Simulation summary

Within WC, TeSe (space group #123) is found to have a bulk modulus K of 50 GPa.
Within PET-OMAD-S (machine-learned potential), In3PAsSb (space group #8) is found to have a bulk modulus K of 52 GPa.
CoNi4Al5 (space group #83) was studied in EAM (force field), where its bulk modulus K equals 166 GPa.
TlSe-type thallium indium ditelluride was studied in PET-OMat-S (machine-learned potential), where its bulk modulus K equals 18 GPa. In experiments on it, the bulk modulus is 19.4 GPa (tetragonal TlSe-type (B37), powder, high-pressure synchrotron XRD).
CoNi2Cu (space group Pmm2) was studied in MACE-MPA-0 (machine-learned potential), where its bulk modulus K equals 183 GPa.
Within PET-OMat-S (machine-learned potential), Na6ZnSe3S (space group #186) is found to have a bulk modulus K of 26 GPa.
WMo2S3Se3 (space group #8) was studied in SevenNet-l3i5+D3(BJ) (machine-learned potential), where its bulk modulus K equals 62 GPa.
molybdenum tetraboride (space group #71) was studied in PET-OMat-S (machine-learned potential), where its bulk modulus K equals 248 GPa.
Within PET-OMat-S+D3(BJ) (machine-learned potential), Hf2ZrS5Se (space group #8) is found to have a bulk modulus K of 40 GPa.
Within PET-MAD-S 1.6 (machine-learned potential), rocksalt tin telluride is found to have a bulk modulus K of 38 GPa. When SnTe (Fm-3m) is measured, the bulk modulus is 44.7 GPa (cubic, single crystal, 150 K, from single-crystal elastic constants).
Within PET-OMat-S (machine-learned potential), Cs2SnICl5 (space group #107) is found to have a bulk modulus K of 8 GPa.
Within DFT-PBE, ZrWS2 (space group #25) is found to have a bulk modulus K of 173 GPa.
CsKCd2Cl6 (space group Fm-3m) was studied in DFT-PBEsol, where its bulk modulus K equals 36 GPa.
lithium aluminate (space group #123) was studied in MACE-MPA-0 (machine-learned potential), where its bulk modulus K equals 188 GPa.
Within SevenNet-0 (machine-learned potential), Ge3STe2 (space group Cm) (remark: doubtful: it relaxed to a cell whose proportions differ from the given one's by over 8%) is found to have a bulk modulus K of 24 GPa.
ordered Sn0.5Si0.5O2 (space group #20) was studied in SevenNet-l3i5 (machine-learned potential), where its bulk modulus K equals 8 GPa.
Ca3GeS (space group Pm-3m) was studied in DFT-PBE (remark: doubtful: differences from other cells or methods may come from unequal k-meshes, smearings or other settings), where its bulk modulus K equals 38 GPa.
Within GFN1-xTB (tight binding), zincblende boron phosphide is found to have a bulk modulus K of 163 GPa. Experimentally, BP (F-43m) has a bulk modulus of 173 GPa.
Within DFT-r2SCAN, CaMg3Se4 (space group #221) is found to have a bulk modulus K of 62 GPa.
ordered Mg0.5Hg0.5Se0.5Te0.5 (space group #160) was studied in DFT-PBEsol, where its bulk modulus K equals 42 GPa.
ordered CdTe0.75S0.25 (space group #215) was studied in CHGNet 0.3.0+D3(BJ) (machine-learned potential), where its bulk modulus K equals 52 GPa.
Within PET-MAD-S 1.6 (machine-learned potential), Ta2NbN3 (space group #190) is found to have a bulk modulus K of 271 GPa.
ordered In0.875Al0.125N (space group #111) was studied in PET-OMat-S (machine-learned potential), where its bulk modulus K equals 127 GPa.
Within DFT-PBE, Ba4TiSn3O12 (space group #229) is found to have a bulk modulus K of 140 GPa.